Computed values

Formula & Space group & System & Method & Remark & Result & measured \\
\hline
Cd2C & Fm-3m, No. 225 & - & DFT-PBEsol & - & density of states N(E) averaged over approximately EF ± 0.2 eV 0.127 states/eV per atom & - \\
RuCo2PdSi8 & P4/mmm & - & SCAN & - & density of states N(E) averaged over approximately EF ± 0.4 eV 0.303 states/eV per atom & - \\
Cd3PbS4 & Pm-3m, No. 221 & - & DFT-PBEsol & - & θD from elastic constants 271.0 K & - \\
InSc3N4 & Pmm2, No. 25 & - & r2SCAN+D3(BJ)-ATM & - & static dielectric constant 21.9 & - \\
GaAs & P63/mmc & on the lattice of AlAs & PBE+D3(BJ) & - & min. optical phonon freq. at Γ (imag. as negative) 108.0 cm⁻¹ & - \\
RbRe2O6 & Fd-3m, No. 227 & - & DFT-r2SCAN & doubtful: it includes the strain energy of another functional's geometry & E_f -1.76 eV atom⁻¹ & - \\
AsMnO3 & I4mm, No. 107 & - & rev-vdW-DF2 & - & net magnetic moment μ 0.19 μB/atom & - \\
Mn2SeTe & P-6m2, No. 187 & -1.6% biaxial strain in the (0001) plane & PET-OMat-S (machine-learned potential) & - & V/N 20.7 A^3/atom & - \\
Li2TaSbO6 & R-3 & - & AM05 & - & elastic constant C13 102.6 GPa; elastic constant C33 244.8 GPa; elastic constant C44 114.8 GPa; isotropic Poisson ratio (VRH) 0.223; longitudinal sound speed in the polycrystalline material 6.572 km s⁻¹; polycrystalline shear wave velocity 3.925 km s⁻¹ & - \\
CuPt-ordered InGaAs2 & R3m, No. 160 & +2% biaxial strain in the (0001) plane & PBE+D3(BJ) & - & min. optical phonon freq. at Γ (imag. as negative) 46.57 cm⁻¹ & - \\
spinel zinc thioaluminate & - & - & HSE06@PBE & - & calculated band gap 3.42 eV & band gap = 3.42 eV (spinel) \\
hcp cadmium & P63/mmc, No. 194 & - & SevenNet-l3i5 (machine-learned potential) & - & elastic constant C44 1.95 GPa; isotropic Poisson ratio (VRH) 0.430; longitudinal sound speed in the polycrystalline material 2.144 km s⁻¹; polycrystalline shear wave velocity 0.752 km s⁻¹; θD from elastic constants 89.42 K & C44 = 18.5 GPa (hexagonal, single crystal, 293 K, ultrasonic), Poisson's ratio = 0.3 (polycrystal, 295 K), longitudinal speed of sound = 2.78 km/s (plate (bulk) velocity), transverse speed of sound = 1.5 km/s (293 K, isotropic solid), Debye temperature = 160 K (representative value) \\
InAl2P3 & Pmm2, No. 25 & +2% uniaxial strain along [010] & PBE+D3 & - & calculated direct gap Eg,dir 1.491 eV & - \\
ZrSnSe4 & - & sheet & DFT-PBE & - & density of states N(E) averaged over approximately EF ± 0.2 eV 0.200 states/eV per atom & - \\
HfCoGa5 & P4/mmm, No. 123 & +1% biaxial strain in the (001) plane & optB88-vdW & - & calculated band gap 0.00 eV & - \\
4H hexagonal silver & - & started as P63/mmc & DFT-PBE & - & density of states N(E) averaged over approximately EF ± 0.2 eV 0.280 states/eV per atom; energy relative to the R-3m phase -1.21 meV/atom & - \\
Ta2WMoP4 & Pmm2, No. 25 & +1% uniaxial strain along [100], other dimensions held & DFT-r2SCAN & - & density of states N(E) averaged over approximately EF ± 0.2 eV 0.436 states/eV per atom; E(ε) − E(0) 1.471 meV/atom; tension-positive uniaxial stress 3.170 GPa & - \\
BaNbO3 & Pm-3m, No. 221 & on the lattice of EuNbO3 & DFT-PBEsol & doubtful & density of states N(E) averaged over approximately EF ± 0.2 eV 0.226 states/eV per atom & - \\
NaTlTe2 & I-4m2, No. 119 & - & DFT-PBEsol & - & E_f -0.28 eV atom⁻¹ & - \\
Ge3Sn3N8 & Pm, No. 6 & -1% uniaxial strain along [001] & DFT-PBE & - & me* 0.15 m_0 & - \\
Mg2LaTaO6 & R-3, No. 148 & -2% biaxial strain in the (0001) plane & DFT-PBEsol & - & E(ε) − E(0) 10.94 meV/atom; average of the two in-plane principal stresses (tension taken as positive) -6.726 GPa & - \\
ZrNb2N3 & P-3m1, No. 164 & - & DFT-PBEsol & - & lattice constant a 3.137 Å; lattice parameter c 7.661 Å; ρ 8.113 g/cm^3; mean distance to the closest neighbouring atom 2.208 Å; smallest first-neighbour distance of niobium 2.199 Å; longest Nb bond length in the first coordination shell 2.200 Å & - \\
BiSbTe2 & P3m1, No. 156 & - & PBE+D3(BJ) & - & lattice constant a 4.293 Å; lattice parameter c 24.75 Å; ρ 7.388 g/cm^3; mean distance to the closest neighbouring atom 3.050 Å & - \\
TiTa & P3m1, No. 156 & at 3 GPa & DFT-PBE & - & calculated band gap 0.00 eV & - \\